Calculated properties

Formula  Symmetry  Case  Theory  Remark  Result  experiment
tetragonal Li2FCl  P4/mmm, No. 123  -  HSE06  -  calculated Eg (direct) 8.070 eV  -
LuScO3  P3m1  on the lattice of GdScO3  r2SCAN+rVV10  -  calculated energy band gap 3.90 eV  -
orthorhombic Ga3Au  Amm2, No. 38  [010]–[100] shear strain: +4.5%  MACE-MPA-0 (machine-learned potential)  -  E(ε) − E(0) 0.815 meV per atom; shear stress τ 0.304 GPa  -
trigonal ScInN2  P3m1, No. 156  (0001) plane strained biaxially by +2%, remaining dimensions unchanged  PBE  -  calculated energy band gap 1.31 eV  -
GaTe  -  nanosheet  r2SCAN  -  E_vac − E_CBM 3.71 eV  -
hexagonal MoP  P-6m2, No. 187  +0.8% uniaxial deformation along [0001]  PBEsol  -  mean transverse strain ε_trans -0.257 %  -
tetragonal Fe7CoN2  P4/mmm, No. 123  -  vdW-DF-cx  -  magnetic moment 1.85 μB per atom  -
Ba2SrTi3O9  P-3m1  -  rigid-ion Morse (force field)  -  volume 12.6 A^3/atom  -
tetragonal Ti3NbSe8  P-4m2, No. 115  at 1 GPa  LDA  -  magnetic moment 0.07 μB per atom  -
monoclinic TiSiC2  Cm, No. 8  biaxial ε∥ = +2.4%, (001) plane  PBE  -  calculated Eg (direct) 0.984 eV  -
orthorhombic YbCa  Pmmn, No. 59  -2.25% uniaxial deformation along [100]  PBEsol  doubtful  electronic DOS in a window of about ±0.2 eV centered on the Fermi energy 1.025 states/eV per atom; E(ε) − E(0) 1.427 meV per atom  -
PtCu  P4mm  -4.5% uniaxial strain along [100]  LDA  -  volume 12.8 A^3/atom  -
monoclinic Nb2AsP3  Cm, No. 8  -2.25% uniaxial deformation along [001]  PBE  -  volume 16.5 A^3/atom  -
beta-Y2Si2O7  C2/m  -1% biaxial strain in the (100) plane  HSE06@PBE  -  calculated energy band gap 6.61 eV  -
MgS  P63mc  -  LDA  -  wavenumber of the lowest-lying optical phonon at the Brillouin zone centre (negative if imaginary) 60.09 cm^-1  -
trigonal GaInN2  P3m1, No. 156  biaxial ε∥ = -1.5%, (11-20) plane  r2SCAN  -  calculated Eg (direct) 0.708 eV  In0.5Ga0.5N (alloy, wurtzite, P63mc): band gap 1.75 eV (film, 295 K, optical absorption)